First-principles data

With rev-vdW-DF2, we obtain for a neutral vacant Rh site (site 1 of 3) in La2Rh4AlGe3 (P-4m2) (pure-element reservoirs, 30-atom supercell) (remark: doubtful: it includes the strain energy of another functional's geometry) a formation energy of 1.61 eV. With BEEF-vdW, we obtain for a Te dopant on a Cl site in CdBiS2Cl (C2/m) (1 out of 6) a M_tot per cell of 0.998 μ_B and a maximum local spin moment of 0.411 μ_B. Calculations on a Mo dopant on a Ta site in B-Ta2O5 (25% Mo-doped) with r2SCAN yield a unit-cell edge length a of 12.80 angstrom, a cell parameter along the b axis of 4.898 angstrom, a c-axis length of 5.513 angstrom, a mean distance between the dopant and its 6 nearest neighbours of 1.991 angstrom and a change in average atomic volume of -0.632 %. In experiments on CaCuSb (P63/mmc), a = 4.451, c = 8.146 Å (diffraction). With r2SCAN, we obtain for CaCuSb (P63/mmc) a unit-cell edge length a of 4.432 angstrom and a c-axis length of 8.238 angstrom. Calculations on a thin (110)-oriented layer of Fe3PtNi2 (slab thickness of about 7 Å, indexed in the ordered cell, Fe atoms nearest the surface replaced with W) with PBEsol yield a WF of 4.86 eV. With HSE06, we obtain for a neutral S-on-Mn antisite (site 1 of 2) in graţianite (MnBi2S4) (pure-element reservoirs, 28-atom supercell) (remark: not the ground state; doubtful: it includes the strain energy of another functional's geometry) a formation energy of 4.98 eV. Calculations on CoPtNiSi3 (R3m) with optB88-vdW yield an electronic density of states near the Fermi level (within about 0.2 eV) of 0.507 states/eV per atom. Calculations on a sheet of NbWSSe3 (Pmn21) (2 layers) with r²SCAN+D3(BJ) yield an average nearest-neighbour interatomic distance of 2.476 angstrom, a thickness d from the bottommost to the topmost atom of 9.736 angstrom and a mean layer spacing of 6.365 angstrom. Calculations on Co6HfZrTiSi6 (Fmm2) with r²SCAN-L (remark: doubtful: it includes the strain energy of another functional's geometry) yield a heat of formation of -0.64 eV atom⁻¹. With HSE06, we obtain for ordered Sn0.375Ge0.625S0.375Te0.625 (Pm) (remark: doubtful: it includes the strain energy of another functional's geometry) a heat of formation of -0.15 eV atom⁻¹. Calculations on a Ge dopant on a Si site in CaMnRuSi2 (I-4m2) (1 out of 10) with PBEsol yield a ΔE_sub of 0.33 eV. With HISS, we obtain for a neutral Hf-on-W antisite (site 1 of 2) in HfW2TiO8 (Imm2) (36-atom cell) an electronic density of states near the Fermi level (within about 0.4 eV) of 0.151 states/eV per atom.